First-principles data

crystal & symmetry & system & theory & computed band gap [eV] & measured \\
\hline
hexagonal SiC & P6̄m2 & 2D form, 4L & PBE0@PBE & 3.21 & bulk SiC (6H, P63mc): band gap = 3.0 eV (indirect) \\
gamma-GaSe & R3m & - & HSE06@PBE & 1.37 & band gap = 2.0 eV \\
monoclinic ordered Sc₀.₅Al₀.₂₅In₀.₂₅N & Cm & - & DFT-HSE06 & 2.47 & - \\
rhombohedral Sb₂Se₃ & - & 2D form, 1L nanosheet & LDA (VWN) & 0.52 & bulk Sb2Se3 (phase not stated): band gap = 1.2 eV (direct, approximate) \\